Computed values

BiTaO4 (space group Pnna) was studied in DFT-PBEsol, where its lattice constant a equals 5.653 Å, its lattice constant b equals 11.751 Å and its lattice constant c equals 4.970 Å. Measurements on it find a = 5.638, b = 11.773, c = 4.961 Å (diffraction, on the paper's own axes).
GdRh2Si2 (space group I4/mmm) was studied in RPBE, where its longitudinal speed of sound equals 5.58 km/s, its transverse speed of sound equals 3.23 km/s and its Debye temperature equals 414 K.
Within revPBE+D3, ErPdSb (space group F-43m) is found to have a bulk modulus of 103 GPa.
Within vdW-DF2, zinc blende CuCl (space group No. 216) is found to have a volume of 22 Å³ per atom. Measurements on CuCl (F-43m) find a volume of 19.90 Å³/atom (diffraction).
chalcopyrite CuInSe2 was studied in optB88-vdW, where its volume equals 25 Å³ per atom. In experiments on CuInSe2 (I-42d), the volume is 24.29 Å³/atom (diffraction).
Within DFT-r2SCAN, orthorhombic LaFeO3 (space group Pnma) is found to have a cohesive energy of 6.20 eV per atom.
Within DFT (LDA), ZrSiS (space group No. 129) is found to have a longitudinal speed of sound of 7.42 km/s, a transverse speed of sound of 4.44 km/s and a Debye temperature of 575 K.
chalcopyrite MnGeAs2 (at the r2SCAN geometry) was studied in CAM-B3LYP, where its theoretical least direct gap equals 4.23 eV.
Within r2SCAN0, MoI2 (space group Cmce) is found to have a spin moment of Mo of 0.00 μB.
Within DFT-r2SCAN, B2 TiFe is found to have an elastic constant C33 of 426 GPa, an elastic constant C44 of 93.1 GPa and an elastic constant C66 of 93.1 GPa. As measured, TiFe (Pm-3m) has a C44 of 74.9 GPa (B2 (CsCl type), ultrasonic resonance and velocity).
Within BLYP, hexagonal YInO3 (space group No. 185) is found to have a lattice constant a of 6.409 Å and a lattice constant c of 12.482 Å. Experiment gives it a = 6.26, c = 12.249 Å (hexagonal YMnO3 type).
tetragonal KN3 (space group I4/mcm) was studied in r2SCAN+D4, where its static dielectric constant equals 5. Measurements on KN3 (I4/mcm) find a static permittivity of 6.9.